B2 CoAl in Pm-3m was studied in DFT (r2SCAN), where its volume equals 11.2 Å³/atom.
Within DFT (r2SCAN), Mo₃Ta₂ in R-3m, No. 166 is found to have an elastic constant C33 of 333.2 GPa, an elastic constant C44 of 125.1 GPa, a Drude plasma energy (mean over directions) of 6.250 eV, a Drude plasma energy (in the basal plane) of 6.478 eV, a Drude plasma energy (along c) of 5.766 eV and a resistivity times mean free path, ρλ (mean over directions) of 9.789 10⁻¹⁶ Ω m².
Within DFT (PBE), rock-salt HfN (remark: without LO-TO splitting) is found to have a highest zone-center phonon of 487 cm-1.
Within PET-MAD-S 1.6 (machine-learned potential), CdO in Fm-3m, No. 225 (+2.4% uniaxial strain along [111]) is found to have a volume of 13.1 Å³/atom. In experiments on unstrained CdO (Fm-3m), the volume is 12.94 Å³/atom (diffraction).
Within DFT (r2SCAN), Nb (-2% uniaxial strain along [110]) is found to have a density of 8.587 g/cm³, a mean distance to the nearest neighbour of 2.825 Å, a shortest distance from Nb to its first shell of neighbours of 2.825 Å, a longest distance from Nb to its first shell of neighbours of 2.892 Å and a mean transverse strain of 0.932 %. Measurements on unstrained Nb (cubic, Im-3m) find a density of 8.57 g/cm³ (298 K).
YGaN₂ in P-4m2, No. 115 was studied in DFT (PBEsol), where its electron effective mass equals 0.22 m_e.
L12 Pt3Lu in Pm-3m was studied in DFT (PBEsol), where its density equals 19.38 g/cm³, its mean distance to the nearest neighbour equals 2.845 Å, its lattice constant a equals 4.023 Å and its mean distance from the Lu site to its 12 nearest neighbours equals 2.845 Å. In experiments on it, a = 4.027 Å (diffraction).
tetragonal LaC₂ in I4/mmm, No. 139 (+2% biaxial strain in the (001) plane) was studied in DFT (r2SCAN), where its density of states within about 0.2 eV of the Fermi level equals 0.324 states/eV per atom, its mean Fermi velocity equals 7.577 10⁵ m/s, its Drude plasma energy (mean over directions) equals 5.756 eV, its Drude plasma energy (in the basal plane) equals 5.165 eV, its Drude plasma energy (along c) equals 6.784 eV and its resistivity times mean free path, ρλ (mean over directions) equals 12.76 10⁻¹⁶ Ω m².
Within DFT (PBEsol), CsICl₂ in R-3m, No. 166 is found to have a lowest optical phonon at the zone centre (negative if imaginary) of 41.71 cm⁻¹.
rock-salt NaF in Fm-3m, No. 225 (at 3 GPa) was studied in DFT (PBEsol), where its Poisson's ratio (Hill average) equals 0.260, its longitudinal speed of sound in a polycrystal equals 6.137 km/s, its transverse speed of sound in a polycrystal equals 3.495 km/s and its elastic Debye temperature equals 508.7 K. Experimentally, NaF (Fm-3m) at ambient pressure has a Poisson's ratio of 0.24, a longitudinal speed of sound of 5.666 km/s (isotropic speed) and a Debye temperature of 473 K (298 K, from elastic constants). Experimentally, NaF (rock salt, Fm-3m) at ambient pressure has a transverse speed of sound of 3.34 km/s (polycrystal).
Mo₃Ti in Cmmm, No. 65 was studied in PET-OMat-S (machine-learned potential) (remark: without LO-TO splitting), where its highest zone-center phonon equals 245 cm-1.
Within optB86b-vdW, LuIn3 in Pm-3m (remark: without LO-TO splitting) is found to have a highest zone-center phonon of 140 cm-1.